| Crystal | Symmetry | System | Method | Remark | Result | measured |
|---|---|---|---|---|---|---|
| Sc3AlN4 | I4/mmm | (100) surface, 6.6 Å film | r2SCAN meta-GGA | - | computed band gap 0.99 eV | - |
| CaF2-type NiSi$_2$ | - | - | DFT (PBE) | doubtful | density of electronic states g(E) within roughly 0.4 eV on either side of the Fermi level 0.269 states/eV per atom | - |
| AsAuClIn | Pmn2$_1$ | - | DFT-LDA | doubtful: it includes the strain energy of another functional's geometry | ΔE$_f$ -0.20 eV atom⁻¹ | - |
| Co | - | slab cut parallel to the (0001) plane, about 8 Å thick | DFT (PBEsol) | - | density of electronic states g(E) within roughly 0.2 eV on either side of the Fermi level 0.815 states/eV per atom; DOS spin polarization near E$_F$ -62.39 %; maximum atom-resolved spin moment 1.704 μ_B | - |
| MgZnO2 | R-3m | (11-20) surface, 4.6 Å film | DFT (PBEsol) | - | WF 4.33 eV | - |
| double perovskite Ba$_2$MoO$_6$Zn | - | (1 1 0)-oriented surface, 11.6 Å film | PBEsol0 | - | valence band maximum below the vacuum level 6.83 eV | - |
| CuAlSnO4 | Imma | - | DFT-LDA | - | atomic volume 10.8 Å^3/atom | - |
| Pb2TeS | P4/mmm | (110) surface, 12.6 Å film | r2SCAN meta-GGA | - | computed minimum vertical band gap 0.760 eV | - |
| zirconium titanium silicide (ZrTiSi$_4$) | F222 | - | DFT-LDA | doubtful: it includes the strain energy of another functional's geometry | ΔE$_f$ -0.62 eV atom⁻¹ | - |
| Mg2STe | P3m1 | neutral Mg interstitial, 32-atom cell | AM05 | doubtful | total spin moment per cell 0.225 μ_B; maximum atom-resolved spin moment 0.028 μ_B | - |
| lithium molybdenum carbide (LiMoC$_2$) | R$\bar{3}$m | Ti on the Mo site, 1 in 7 | DFT (PBEsol) | - | density of electronic states g(E) within roughly 0.4 eV on either side of the Fermi level 0.431 states/eV per atom | - |
| indium aluminum oxide (In$_3$AlO$_6$) | R3 | neutral In monovacancy (site 2 of 3), 40-atom cell | DFT (PBE) | - | mean radial shift ⟨Δr⟩ of the defect's first neighbours (negative if inward) 0.150 Å; largest atomic shift in the host crystal 0.342 Å | - |
| Heusler MnNi$_2$Sn | - | (1 1 0)-oriented surface, 6.3 Å film | DFT-LDA | - | density of electronic states g(E) within roughly 0.2 eV on either side of the Fermi level 0.564 states/eV per atom; DOS spin polarization near E$_F$ -18.56 %; maximum atom-resolved spin moment 4.105 μ_B | - |
| zircon-type LuO$_4$V | - | neutral vanadium monovacancy, 36-atom cell | HSE06 hybrid DFT | - | computed maximum bandgap in the neighbourhood of the Fermi energy 1.423 eV; computed E$_{LUMO}$ − E$_{HOMO}$ 0.452 eV; total spin moment per cell 5 μ_B; maximum atom-resolved spin moment 1.130 μ_B | LuO4V (I41/amd): optical gap 3.76 eV (at an unstated temperature, by optical absorption, on a single crystal) |
| molybdenum platinum silicide (MoPt$_2$Si$_3$) | Pmc2$_1$ | Pd on the Pt site (5-fold site), 25% Pd | DFT (PBEsol) | - | a 3.484 Å; lattice constant b 9.140 Å; cell length c 5.473 Å; mean dopant–neighbour distance over the 5 closest atoms 2.453 Å; relative change in volume per atom -0.386 % | - |
| ScBiSb2Te6 | - | sheet | DFT (PBEsol) | doubtful | electron affinity χ 4.03 eV | - |
| hafnium tantalum tungsten carbide (Hf$_2$TaWC$_3$) | R3m | Zr on the Ta site, 1 in 4 | r2SCAN meta-GGA | doubtful: it includes the strain energy of another functional's geometry | substitution energy -0.39 eV | - |
| 1T-S$_2$Ti | P$\bar{3}$m1 | Ta on the Ti site, 1 in 9 | optB88-vdW | doubtful: it includes the strain energy of another functional's geometry | substitution energy 0.72 eV | - |
| Li-Ag compound LiAg$_2$ | P$\bar{3}$m1 | (0001)-oriented surface, 6.8 Å film | DFT (PBE) | - | surface energy 0.56 J/m2 | - |
| rock-salt LiCl | Fm-3m | (001) surface, 5.1 Å film | DFT-LDA | - | valence band maximum below the vacuum level 7.28 eV | - |
| AlGa$_2$N$_2$P | P3m1 | neutral O in an interstitial position, 36-atom cell, from the pure elements | PBE+D3(BJ) | doubtful: it includes the strain energy of another functional's geometry | E$_f$ -1.24 eV | - |
| Pt-Cu-Al compound PtCuAl$_4$ | R$\bar{3}$m | (11$\bar{2}$0)-oriented surface, 4.1 Å film | optB88-vdW | doubtful: it includes the strain energy of another functional's geometry | surface energy 1.41 J/m2 | - |
| 211 MAX phase AlCNb$_2$ | - | (10$\bar{1}$0)-oriented surface, 13.4 Å film | DFT (PBEsol) | - | average distance from each atom to its closest neighbor 2.307 Å; extent of the slab's atomic coordinates along the surface normal 12.06 Å; smallest interatomic separation 2.104 Å | - |
| lithium rhodium arsenide (LiRh$_2$As) | Fm$\bar{3}$m | (1 1 0)-oriented surface, 8.3 Å film | r2SCAN meta-GGA | - | density of electronic states g(E) within roughly 0.2 eV on either side of the Fermi level 0.513 states/eV per atom | - |